HISS gives BaZnO$_{2}$ in #152 a calculated VBM–CBM gap of 4.77 eV. PBEsol predicts that CaMnIrGe$_{2}$ in #119 has a calculated VBM–CBM gap of 0.00 eV. LDA gives the HfGaAl(100) surface in #129 (5.8 Å thin film) a calculated VBM–CBM gap of 0.00 eV. HISS gives the B$_{2}$NP(100) surface in #115 (4.3 Å thin film) a calculated VBM–CBM gap of 0.00 eV. r2SCAN predicts that Sr$_{2}$Cu$_{2}$Zn in #71 has a calculated VBM–CBM gap of 0.00 eV. r2SCAN gives AgCuNiSn in #166 a calculated VBM–CBM gap of 0.00 eV. HSE06 gives the Ba$_{2}$OHI(100) surface in #12 (18.2 Å thin film) a calculated VBM–CBM gap of 4.06 eV. PBEsol gives the (11-20) surface of Au3Ag in P-6m2 (7.1 Å film) a calculated VBM–CBM gap of 0.00 eV. HSE12 gives the (001) surface of Mn2CuAs2O8 in P-1 (6.2 Å film) a calculated VBM–CBM gap of 3.89 eV. PBEsol predicts that the Ge$_{3}$Si$_{2}$C(11-20) surface in #156 (5.5 Å thin film) has a calculated VBM–CBM gap of 0.00 eV. HLE16 gives the Zr$_{2}$N$_{2}$O(100) surface in #139 (8.0 Å thin film) a calculated VBM–CBM gap of 2.07 eV. PBEsol gives the V$_{3}$W$_{5}$(110) surface in #123 (10.9 Å thin film) a calculated VBM–CBM gap of 0.00 eV. HSE06 predicts that the GdPd$_{2}$Si(001) surface in #62 (8.3 Å thin film) has a calculated VBM–CBM gap of 0.00 eV. HISS gives Hf$_{2}$NiGeSi in #12 a calculated VBM–CBM gap of 0.00 eV. PBEsol gives the Ti$_{2}$Pd$_{2}$Sn(10-11) surface in #166 (7.4 Å thin film) a calculated VBM–CBM gap of 0.00 eV. r2SCAN gives the Y$_{3}$NiIn$_{3}$Sn$_{2}$(10-10) surface in #189 (19.5 Å thin film) a calculated VBM–CBM gap of 0.00 eV. WC predicts that Fe2Sb2SeS in P-1 has a calculated VBM–CBM gap of 0.50 eV. LDA predicts that BaPt$_{2}$Al$_{2}$ in #139 has a calculated VBM–CBM gap of 0.00 eV. HSE06+D3(BJ) predicts that YAlI in #12 has a calculated VBM–CBM gap of 0.00 eV. BEEF-vdW predicts that the TaMoO$_{4}$(100) surface in #65 (3.5 Å thin film) has a calculated VBM–CBM gap of 0.00 eV. r2SCAN predicts that the BaCuBSe$_{3}$(100) surface in #12 (5.1 Å thin film) has a calculated VBM–CBM gap of 1.25 eV. HSE06 gives Y$_{6}$RuSb$_{2}$ in #189 a calculated VBM–CBM gap of 0.00 eV. HISS predicts that the MgRuNiGa(110) surface in #216 (6.3 Å thin film) has a calculated VBM–CBM gap of 0.00 eV. WC gives ordered Mg$_{0.5}$Zn$_{0.5}$O in #26 a calculated VBM–CBM gap of 2.04 eV. In experiments on Mg0.5Zn0.5O (alloy), the band gap is 4.5 eV (film). r2SCAN gives KCeSe$_{4}$ in #125 a calculated VBM–CBM gap of 0.21 eV. Experimentally, KCeSe4 (P4/nbm) has a band gap of 1.54 eV (UV-vis reflectance). HISS+SOC gives ordered Mg$_{0.2}$Cd$_{0.4}$Hg$_{0.4}$S in #119 a calculated VBM–CBM gap of 2.12 eV. HSE06 predicts that SrTaNO$_{2}$ in #26 has a calculated VBM–CBM gap of 1.92 eV. Experiment gives SrTaNO2 (perovskite, I4/mcm) an optical gap of 2.2 eV (diffuse reflectance). TASK predicts that the TaNbWRu(110) surface in #216 (4.5 Å thin film) has a calculated VBM–CBM gap of 0.00 eV. PBEsol+D3 predicts that a (101) film of BaCaAsF (about 8 Å thick (on the ordered crystal's own axes), with Pb for the outermost Ca) has a calculated VBM–CBM gap of 1.07 eV. HSE06 gives TiTaMo$_{4}$ in #65 a calculated VBM–CBM gap of 0.00 eV. SOGGA predicts that the Cs$_{2}$SrMnBr$_{6}$(10-10) surface in #164 (13.3 Å thin film) has a calculated VBM–CBM gap of 2.07 eV. PBEsol predicts that WPO$_{4}$F in #15 has a calculated VBM–CBM gap of 0.00 eV.